| compound | space group | functional | average volume per atom [Å³ per atom] | experiment |
|---|---|---|---|---|
| SrNi2Cu3 | P6/mmm | r²SCAN | 14.8 | - |
| Sr8Ga7 | P2_13 | r²SCAN | 32.1 | volume 32.43 Å³/atom (diffraction) |
| Zr3Ru5Si2 | P4/mbm | r²SCAN | 15.8 | - |
| Ag3PaF8 | I4/mmm | r²SCAN | 15.1 | - |
| Mg2CdIO6 | R3 | r²SCAN | 11.8 | - |
| Mn2Ir5GaB2 | P4/mbm | r²SCAN | 12.7 | - |
| Sr2MgAg6 | P-3m1 | r²SCAN | 23.2 | - |
| Hf6IrN | P-1 | r²SCAN | 18.6 | - |
| Na3Tl3CaBr8 | R-3m | r²SCAN+rVV10 | 32.1 | - |
| Y3Pt8Cu | R3m | r²SCAN | 18.1 | - |
| Ta2Cr3Ge | P63/mmc | r²SCAN | 13.9 | - |
| YNi2Al5 | Immm | r²SCAN | 16.1 | - |
| La2Pd3Au | Fmmm | r²SCAN | 23.1 | - |
| C10H12O3 | P2_1 | r²SCAN+rVV10 | 8.4 | - |
| MnPaSi2O8 | I-4m2 | r²SCAN+U | 11.4 | - |
| V2NiCu | P4/mmm | r²SCAN | 12.1 | - |
| Gd2Ni2Sn | Cmmm | r²SCAN | 20.6 | - |
| CaLaPd2In4 | Amm2 | r²SCAN | 23.3 | - |
| Sr2ZnSe3 | Pnma | r²SCAN+rVV10 | 26.3 | - |
| NbIBr3 | Immm | r²SCAN+rVV10 | 31.0 | - |
| ZrTi6Bi6 | P6/mmm | r²SCAN | 21.6 | - |
| Y2Co5Ga4 | Fmmm | r²SCAN | 15.9 | - |
| Pd5Pt6Bi | Immm | r²SCAN | 15.8 | - |
| Cs2Rb3KBr6 | C2/m | r²SCAN+rVV10 | 41.7 | - |
| BaGa2B2O7 | Cmcm | r²SCAN | 12.4 | volume 12.36 Å³/atom (diffraction) |
| Sc5NiAu4 | P4/mmm | r²SCAN | 18.6 | - |
| NiAuBi3 | P21/m | r²SCAN+rVV10 | 24.4 | - |
| Ti4AuC2Bi | P-6m2 | r²SCAN | 14.8 | - |
| AuGeF6 | P-1 | r²SCAN+rVV10 | 12.8 | - |
| Sc3Cu2 | P4/mbm | r²SCAN | 18.9 | - |
| Ag7Te3S | Cm | r²SCAN | 24.2 | - |
| Ni5As | C2/m | r²SCAN | 11.1 | - |